Simulation summary

In2Rh (Fm-3m)
functional: PBEsol+DMFT
largest local d moment surviving at long times in the paramagnet: 0.034 Bohr magnetons
largest instantaneous d-electron local moment: 1.109 Bohr magnetons
quasiparticle mass enhancement 1/Z: 1.057

LuKO2 (P63/mmc)
functional: LDA
hole effective mass (harmonic mean over directions): 1.230 mₑ
polycrystalline shear modulus in the Voigt-Reuss-Hill approximation: 62.34 GPa
E_VRH: 155.9 GPa
second-order elastic constant C11: 229.7 GPa
second-order elastic constant C12: 64.20 GPa

K2Rb3CsAs2 (P3m1), under 1 GPa
functional: HSE06
V/N: 39.4 Å³/atom

C3IN (P21/m), under 6 GPa
functional: HSE06+D3
unit-cell parameter a: 4.984 Å
length of lattice vector b: 5.715 Å
lattice parameter c: 5.795 Å
density: 3.624 g/cm³
⟨d_NN⟩: 1.339 Å
shortest bond length from C to its first coordination sphere: 1.158 Å

PbMg2I6 (C2/m)
functional: LDA
hole effective mass (harmonic mean over directions): 0.759 mₑ

La3MgN (Pm-3m)
functional: PBEsol
remark: without LO-TO splitting
highest-frequency Γ mode without LO–TO splitting: 308 1/cm

NiCu2In4 (R-3m), +3% biaxial strain in the (0001) plane
functional: r2SCAN
unit-cell parameter a: 4.352 Å
lattice parameter c: 25.30 Å
density: 7.744 g/cm³
⟨d_NN⟩: 2.562 Å
shortest bond length from Cu to its first coordination sphere: 2.377 Å
maximum first-shell bond length around copper: 2.832 Å

Al2Co3Ge2 (Immm)
functional: PBEsol
lowest q = 0 optical phonon frequency ν_opt (minus sign if imaginary): 110.8 1/cm

AuFe4Sc (F-43m)
functional: HSE06
V/N: 14.8 Å³/atom

Nb2Ti2CN3 (Amm2)
functional: PBEsol
formation enthalpy: -1.11 eV atom⁻¹

SnMn2Se4 (Cmmm)
functional: optB86b-vdW+SOC
magnetic moment per atom: 0.00 Bohr magnetons per atom

wurtzite CdS (P63mc), uniaxial [11-20] strain of +1%
functional: PET-OMAD-S (machine-learned potential)
V/N: 24.8 Å³/atom
experimental value: unstrained CdS (P63mc): volume 25.12 Å³/atom (diffraction)

VTa2 (P4/nmm), in the unit cell of Ta2Mo
functional: r2SCAN
⟨d_NN⟩: 2.775 Å
mean distance between the vanadium site and the 14 closest atoms: 2.933 Å

TiTa2WN4 (P3m1)
functional: PET-OMAD-S (machine-learned potential)
V/N: 10.2 Å³/atom

ZnPtAgTa (I-4m2), in the unit cell of TaRhPtZn
functional: r2SCAN
⟨d_NN⟩: 2.732 Å
mean distance between the silver site and the 12 closest atoms: 2.760 Å

CrV3 (P4/mmm)
functional: optPBE-vdW
density of states within about 0.2 eV of the Fermi energy: 1.506 states/eV per atom
average electron speed at the Fermi level: 3.575 10⁵ m/s

InGa4As4Sb (Cm)
functional: PET-OMAD-S (machine-learned potential)
θ_D from elastic constants: 273.6 K

β-AuSe, uniaxial [001] strain of +1.5%
functional: optB88-vdW
lowest q = 0 optical phonon frequency ν_opt (minus sign if imaginary): 56.20 1/cm

Ga2In2S3Te (Cm)
functional: r2SCAN+D3(BJ)
density: 4.718 g/cm³
⟨d_NN⟩: 2.429 Å
unit-cell parameter a: 16.34 Å
length of lattice vector b: 3.863 Å
lattice parameter c: 6.675 Å
lattice angle β of the conventional cell: 97.77 degrees

K2ZnPbO4 (P2/m)
functional: r2SCAN
V/N: 14.2 Å³/atom

In3PAsN (Imm2)
functional: r2SCAN
density: 5.666 g/cm³
⟨d_NN⟩: 2.407 Å
unit-cell parameter a: 4.024 Å
length of lattice vector b: 4.027 Å
lattice parameter c: 16.79 Å
mean distance between the nitrogen site and the 4 closest atoms: 2.270 Å

LaNa2CsCl6 (R3)
functional: HISS
remark: without LO-TO splitting
highest-frequency Γ mode without LO–TO splitting: 250 1/cm

MoAg2BaS4 (I222)
functional: BEEF-vdW
remark: not the ground state
calculated E_g: 0.00 eV

SrK2I4 (C2/m)
functional: r2SCAN
remark: without LO-TO splitting
highest-frequency Γ mode without LO–TO splitting: 136 1/cm